NbW₃Se₃S₅ (space group Pm) | r2SCAN+D3(BJ) | density 7.410 g/cm³ | mean distance to the nearest neighbour 2.453 Å | lattice constant a 5.866 Å | lattice constant b 3.265 Å | lattice constant c 12.25 Å | β of the conventional cell 95.98 °
CoNiSi₂As₂ (space group R3m), neutral Si vacancy (next to 6 As, 3 Co and 1 Ni), 24-site supercell, all Δμ = 0 relative to the elemental phases | r2SCAN+rVV10 (remark: doubtful: it includes the strain energy of another functional's geometry) | defect formation energy 0.07 eV
In₆AsSb₅ (space group P4̄m2), neutral In vacancy (site 1 of 3), 24-site supercell, all Δμ = 0 relative to the elemental phases | MACE-MPA-0 (machine-learned potential) | defect formation energy 2.00 eV
Sc8Te (space group P-62m) | LAK | density of states within about 0.4 eV of the Fermi level 0.917 states/eV per atom
Al₂SbBi (space group Pm), neutral Sb-on-Al antisite (site 6 of 6), 24-site supercell, all Δμ = 0 relative to the elemental phases | r2SCAN (remark: doubtful: it includes the strain energy of another functional's geometry) | defect formation energy 1.74 eV
ZrSiO₄ (space group P2) | r2SCAN | volume 16.8 Å³ per atom [lab value: ZrSiO4 (I41/amd): volume = 10.97 Å³/atom (diffraction)]
BiInSe₃ (space group R3m) | PBE0@PBE | computed smallest direct gap 1.452 eV
CdBrCl (space group Pmm2) | RPBE+D3 (remark: doubtful: it includes the strain energy of another functional's geometry) | energy of mixing from CdCl2 and CdBr2 in the P-4m2 structure 2.254 meV/atom